{"formula": "barium zirconium tin oxide (Ba2ZrSnO6)", "sg": "P4/mmm, tetragonal", "xc": "SevenNet-l3i5+D3(BJ) (machine-learned potential)", "remark": "without LO-TO splitting", "highest-frequency Γ mode without LO–TO splitting [cm⁻¹]": 697}
{"formula": "Au-Cu-Sn compound Au3CuSn4", "sg": "P-3m1, trigonal", "xc": "DFT (PBE)", "remark": "without LO-TO splitting", "highest-frequency Γ mode without LO–TO splitting [cm⁻¹]": 197}
{"formula": "In4AlP5", "sg": "R3m", "xc": "SevenNet-0+D3(BJ) (machine-learned potential)", "remark": "without LO-TO splitting", "highest-frequency Γ mode without LO–TO splitting [cm⁻¹]": 409}
{"formula": "rock-salt ScN", "sg": "Fm-3m", "xc": "DFT-LDA", "remark": "without LO-TO splitting", "highest-frequency Γ mode without LO–TO splitting [cm⁻¹]": 322, "experiment": "ScN (Fm-3m): highest zone-centre phonon = 340.7 cm⁻¹ (film, spectroscopic ellipsometry)"}